Simulation summary

formula; symmetry; case; theory; remark; result; experiment
Ga5Al3AsSb7; Pmm2; neutral Ga-on-Al antisite (site 2 of 3), 32-atom cell, from the pure elements; DFT-PBEsol; -; defect formation energy 0.00 eV; -
As2CrSc(11-20) surface; R-3m; thickness t = 3.8 Å; DFT-PBEsol; -; "density of states within about 0.2 eV of the Fermi level 0.702 states/eV per atom; spin polarisation near the Fermi level 80.27 %; largest spin moment on one atom 2.661 μB"; -
Mg5MnS6; C2/m; Bi_Mn, on 1 of 4 sublattice sites; DFT-HSE06; doubtful; net spin moment of the cell 14 μB; -
Ba2ScSnO6; Fm-3m; neutral Ba vacancy, 30-atom cell; r2SCAN+SOC; -; density of states within about 0.4 eV of the Fermi level 0.852 states/eV per atom; -
Ta2MoN3; P-6m2; (11-20) surface, 7.3 Å film; HISS; doubtful: it includes the strain energy of another functional's geometry; surface energy 2.92 J/m2; -
Ga3Ir2RhZr3; P-62m; -; r2SCAN+SOC; -; density of states within about 0.2 eV of the Fermi level 0.484 states/eV per atom; -
Hf4Pd; I4/mmm; -; DFT-r2SCAN; -; energy of formation -0.28 eV/atom; -
Cu8Li5Zn; C2/m; -; DFT-PBEsol; -; bulk modulus 84 GPa; -
Ag2F8GaNi; Cmmm; Pd_Ag, on 1 of 4 sublattice sites; HISS; doubtful: the cell isn't fully relaxed; "density of states within about 0.4 eV of the Fermi level 0.000 states/eV per atom; net spin moment of the cell 1 μB; largest spin moment on one atom 1.804 μB"; -
double perovskite La2O6TiZn(010) surface; -; thickness t = 11.2 Å; DFT-r2SCAN; -; calculated band gap 3.38 eV; bulk La2O6TiZn (P21/c): band gap 3.9 eV (powder, diffuse reflectance)
Al4GaN3As2; P1; -; PET-OMat-S+D3(BJ) (machine-learned potential); -; bulk modulus 123 GPa; -
Co2Mg3Y2; Cmmm; -; HISS; -; calculated band gap 0.00 eV; -